DFT results

brannerite-type manganese(II) metavanadate [#12] was studied in r2SCAN+U, where its bulk modulus equals 80 GPa. CdNiTe [F-43m] was studied in r²SCAN, where its bulk modulus equals 87 GPa. MnNiAs [#62] was studied in r²SCAN, where its bulk modulus equals 126 GPa. Within r²SCAN, Yb2AlSi2 [#71] is found to have a bulk modulus of 75 GPa. oxovanadium(IV) hydroxide [#15] was studied in r2SCAN+rVV10, where its bulk modulus equals 78 GPa. AlB2-type ScB2 [P6/mmm] was studied in r²SCAN, where its bulk modulus equals 196 GPa. When ScB2 (P6/mmm) is measured, the bulk modulus is 196 GPa (powder, high-pressure X-ray diffraction). Within r2SCAN+rVV10, potassium hexatitanate [#12] is found to have a bulk modulus of 67 GPa. Within r²SCAN, BaPtSb [#194] is found to have a bulk modulus of 64 GPa. Within r²SCAN, La2Ir2Pt2P3 [#119] is found to have a bulk modulus of 166 GPa. Within r²SCAN, ScWB4 [#71] is found to have a bulk modulus of 271 GPa. RbRhSn3 [#194] was studied in r2SCAN+rVV10, where its bulk modulus equals 55 GPa. GdYCu4 [Imm2] was studied in r²SCAN, where its bulk modulus equals 85 GPa. Within r2SCAN+U, Li4CrBr6F [#216] is found to have a bulk modulus of 25 GPa. RbBe4Sb3 [#166] was studied in r²SCAN, where its bulk modulus equals 44 GPa. GdPd8Bi [#83] was studied in r²SCAN, where its bulk modulus equals 143 GPa. TaMo2C2 [R-3m] was studied in r²SCAN, where its bulk modulus equals 300 GPa.